Calculated properties

crystal; space group; case; observed; theory; remark; result
InAl2P3; I-4m2, no. 119; -; -; LDA; -; static dielectric constant 11.4
NbMoS3; P21/m; -; -; vdW-DF-cx; -; density of states within about 0.2 eV of the Fermi level 0.363 states/eV per atom
GeSiCSn; P3m1; -; -; GGA-PBEsol; -; volume 18.3 Å³ per atom
ordered CuIn0.5Al0.5O2; P2/m, no. 10; +1.5% uniaxial strain parallel to [010]; -; SevenNet-0+D3(BJ) (machine-learned potential); -; "energy relative to the unstrained cell 1.187 meV/atom; uniaxial stress, positive in tension 2.090 GPa"
ordered W0.25Mo0.75N; P-3m1, no. 164; -; -; GGA-PBE; -; density of states within about 0.4 eV of the Fermi level 0.376 states/eV per atom
M-type LuTaO4; C2/c, no. 15; -; LuTaO4 (phase not stated): density 9.75 g/cm³; GGA-PBEsol; -; "density 9.930 g/cm³; mean distance to the nearest neighbour 1.955 Å; lattice constant a 6.878 Å; lattice constant c 5.010 Å; β of the conventional cell 130.9 °"
CaAl2HfO6; Imm2, no. 44; pressure: 3 GPa; -; PW91; -; calculated band gap 4.17 eV
CuZnO2; P-6m2, no. 187; -; -; HSE03; -; calculated band gap 0.00 eV
ordered Hf0.25Zr0.375Ti0.375N; P2/m, no. 10; -1.5% isotropic strain within the (001) plane; -; SevenNet-l3i5 (machine-learned potential); -; "energy relative to the unstrained cell 8.590 meV/atom; mean in-plane stress, positive in tension -8.471 GPa"
Hf3TiO8; I-42m; -; -; SevenNet-l3i5 (machine-learned potential); -; volume 11.1 Å³ per atom
ordered In0.25Ga0.75Te0.25Se0.75; P3m1, no. 156; [1-100], [11-20] shear strain component = +3.6%; -; PBEsol+D3(BJ); -; calculated smallest direct gap 0.167 eV
Tl5VO4; Pmn21; -; -; PBE+U; -; largest spin moment on one atom 0.000 μB
PdGa2; I4/mcm, no. 140; -; -; PET-MAD-S 1.6 (machine-learned potential); -; bulk modulus 103 GPa
BaSrLaRuO6; R3, no. 146; -1.5% isotropic strain within the (0001) plane; -; SevenNet-l3i5+D3(BJ) (machine-learned potential); -; "energy relative to the unstrained cell 4.465 meV/atom; mean in-plane stress, positive in tension -3.040 GPa"
4H-SnS2; P63mc; -; SnS2 (P-3m1): highest zone-centre phonon 339 cm⁻¹ (single crystal, room-temperature far-infrared reflectivity); PBE+D3(BJ); without LO-TO splitting; highest zone-center phonon frequency 352 cm⁻¹
InAlO3; R-3, no. 148; -; -; MACE-MPA-0+D3(BJ) (machine-learned potential); -; bulk modulus 197 GPa
Ca2LaCP; P4mm; -0.75% biaxial strain in the (001) plane; -; r²SCAN; -; "lattice constant a 4.580 Å; lattice constant c 6.063 Å; density 3.421 g/cm³; mean distance to the nearest neighbour 2.481 Å; shortest distance from La to its first shell of neighbours 2.247 Å; longest distance from La to its first shell of neighbours 2.247 Å"
Sn3STe2; P3m1; P3m1 order with 33% unlike pairs; -; r²SCAN; -; calculated band gap 0.00 eV
Y3Ti3Al2C2; P4mm, no. 99; +3% isotropic strain within the (100) plane; -; LDA; -; density of states within about 0.2 eV of the Fermi level 0.751 states/eV per atom
ScInAlN3; P3m1, no. 156; -; -; HSEsol; -; calculated smallest direct gap 3.500 eV
PbSiS4; I-4; at 3 GPa; -; GLLB-SC; -; calculated smallest direct gap 1.405 eV
Ga5PAs4; R3m; +0.5% biaxial strain in the (0001) plane; -; PET-OMat-S (machine-learned potential); -; "energy relative to the unstrained cell 0.529 meV/atom; mean in-plane stress, positive in tension 0.721 GPa"
Pb2SnTiO6; Amm2, no. 38; -; -; GGA-PBEsol; without LO-TO splitting; highest zone-center phonon frequency 770 cm⁻¹
2H-CuGaO2; -; -; -; GGA-PBE; -; "lowest optical phonon at the zone centre (negative if imaginary) 50.71 cm⁻¹; mean electronic relative permittivity 5.797; long-wavelength refractive index (mean over directions) 2.408"